Calculated properties

formula, symmetry, theory, average volume per atom [Å³ per atom], measured
Ca2Pt4Al3, Cmce, r2SCAN, 17.8, -
BeHg3Te4, "I-42m, No. 121", r2SCAN+rVV10, 31.0, -
Pt9Ag17As, R3m, r2SCAN, 16.5, -
PtSiSb, "Pbca, No. 61", r2SCAN, 19.5, volume = 18.99 Å³/atom (diffraction)